formula  space group  functional  volume at 300 K with vibrations by r2SCAN [Å³ per atom]  lab value
cubic cesium vanadium nitride CsVN$_2$  Fd-3m, cubic  r²SCAN+rVV10, at 300 K with vibrations  17.91  -
cubic cesium rhenium chloride Cs$_2$ReCl$_6$  Fm-3m, cubic  r²SCAN+rVV10, at 300 K with vibrations  30.32  volume 29.96 Å³/atom (diffraction)
monoclinic F$_2$O$_{11}$Te$_4$  C2, monoclinic  r²SCAN, at 300 K with vibrations  11.56  -
rhombohedral mercury platinum chloride HgPtCl$_6$  R-3, rhombohedral  r²SCAN+rVV10, at 300 K with vibrations  23.27  -
monoclinic As$_2$O$_7$Sn  C2, monoclinic  r²SCAN, at 300 K with vibrations  13.45  -
tetragonal KOH·2H$_2$O  P4mm, tetragonal  r²SCAN+rVV10, at 300 K with vibrations  9.10  -
La3Au4Si4  Immm  r²SCAN, at 300 K with vibrations  21.88  -
tetragonal MnNSbTh  P4/nmm, tetragonal  r²SCAN+rVV10, at 300 K with vibrations  21.16  -
cubic sodium lithium fluoride NaLiF$_2$  Fd-3m, cubic  r²SCAN, at 300 K with vibrations  10.47  -
cubic Dy$_4$Ir$_7$Sn$_6$ intermetallic  Im-3m, cubic  r²SCAN, at 300 K with vibrations  19.64  -
tetragonal OTeZr  P4/nmm, tetragonal  r²SCAN+rVV10, at 300 K with vibrations  20.14  -